GGA-PBEsol predicts that tetragonal ScPtPd<sub>2</sub> (space group P4/mmm) has a bulk modulus of 188 GPa. GGA-PBEsol predicts that Rb2PbCd2Se4 (space group C2/m) (remark: doubtful) has a hole mass (harmonic mean over directions) of 0.998 m_e. HSE06 hybrid DFT predicts that orthorhombic Ga<sub>3</sub>AlAs<sub>3</sub>Sb (space group Amm2) has a volume of 24.4 Å³/atom. HISS gives monoclinic Ba<sub>3</sub>LaO<sub>4</sub> (space group C2/m) a bulk modulus of 89 GPa. r2SCAN meta-GGA gives orthorhombic CaVNiSb<sub>2</sub> (space group F222) a calculated band gap of 0.00 eV. HSE06 hybrid DFT predicts that trigonal Al<sub>4</sub>N<sub>3</sub>Sb (space group P3m1) (at 3 gigapascals) (remark: without LO-TO splitting) has a highest zone-center phonon frequency of 820 cm-1. PET-MAD-S 1.6 (machine-learned potential) predicts that LiCa2AgI6 (space group R3) (remark: without LO-TO splitting) has a highest zone-center phonon frequency of 209 cm-1. optB86b-vdW predicts that monoclinic PbS (space group P2<sub>1</sub>/m) (at 1.5 gigapascals) has a calculated smallest direct gap of 0.511 eV. In experiments on PbS (rocksalt, Fm-3m) at ambient pressure, the smallest direct gap is 0.41 eV (300 K). r2SCAN meta-GGA gives tetragonal CaAu<sub>2</sub>Ag<sub>2</sub> (space group I4/mmm) a lattice constant a of 3.994 Å, a lattice constant c of 13.35 Å, a density of 10.13 g/cm³ and a mean distance to the nearest neighbour of 2.830 Å. r2SCAN meta-GGA predicts that monoclinic Ba<sub>3</sub>Pb<sub>2</sub>SnS<sub>6</sub> (space group C2) has a lowest optical phonon at the zone centre (negative if imaginary) of -39.24 cm⁻¹, a mean electronic relative permittivity of 6.799 and a long-wavelength refractive index (mean over directions) of 2.607. MGGAC gives SrTe (space group P63/mmc) (at 1.5 GPa) a calculated band gap of 2.66 eV. Measurements on SrTe (Fm-3m) at ambient pressure find a smallest direct gap of 3.6 eV (optical spectroscopy). DFT-LDA gives orthorhombic Zn<sub>2</sub>PN<sub>3</sub> (space group Cmc2<sub>1</sub>) (-1% uniaxial strain parallel to [100]) a volume of 10.1 Å³/atom. GGA-PBEsol gives tetragonal ordered Ni<sub>2</sub>Ge<sub>0.5</sub>Si<sub>0.5</sub> (space group P4/mmm) a volume of 12.6 Å³/atom. GGA-PBEsol gives tetragonal ordered AlP<sub>0.8</sub>As<sub>0.2</sub> (space group I-4) (at 0.5 gigapascals) (remark: without LO-TO splitting) a highest zone-center phonon frequency of 434 cm-1. HISS predicts that rhombohedral Ir<sub>4</sub>P<sub>4</sub>Te<sub>3</sub>S (space group R3) (under biaxial strain of +3% in the (0001) plane) has a calculated smallest direct gap of 2.541 eV, an energy relative to the unstrained cell of 30.82 meV/atom and a mean in-plane stress, positive in tension of 8.992 GPa. PET-OMat-S (machine-learned potential) predicts that cubic Mn<sub>2</sub>FeZn (space group F-43m) has a bulk modulus of 104 GPa. PBEsol+SOC predicts that tetragonal CaVNiAs<sub>2</sub> (space group I-4m2) (using the SrVNiAs<sub>2</sub> cell parameters) has a calculated band gap of 0.00 eV. SevenNet-l3i5 (machine-learned potential) gives triclinic Zn<sub>2</sub>SnSiSbAs<sub>3</sub> (space group P1) a lowest optical phonon at the zone centre (negative if imaginary) of 54.89 cm⁻¹. DD-RSH-CAM gives Zn₂HgBeS₄ (space group R3m) a calculated band gap of 2.47 eV. r2SCAN+SOC predicts that tetragonal Y<sub>2</sub>SiSe (space group P4/mmm) has a formation energy of -1.53 eV/atom. LAK gives CaMgZnAl (space group F-43m) a calculated band gap of 0.00 eV. SevenNet-l3i5 (machine-learned potential) predicts that V2WNb2 (space group R-3m) (remark: without LO-TO splitting) has a highest zone-center phonon frequency of 223 cm-1. DFT-LDA predicts that trigonal Sr<sub>3</sub>OS<sub>2</sub> (space group P-3m1) has a hole mass (harmonic mean over directions) of 0.580 m_e, a shear modulus (Hill average) of 39.58 GPa, a Young's modulus (Hill average) of 99.18 GPa, an elastic constant C11 of 110.0 GPa and an elastic constant C12 of 45.55 GPa. AM05 predicts that W2Al2SO7 (space group Imm2) has a formation energy of -2.02 eV/atom.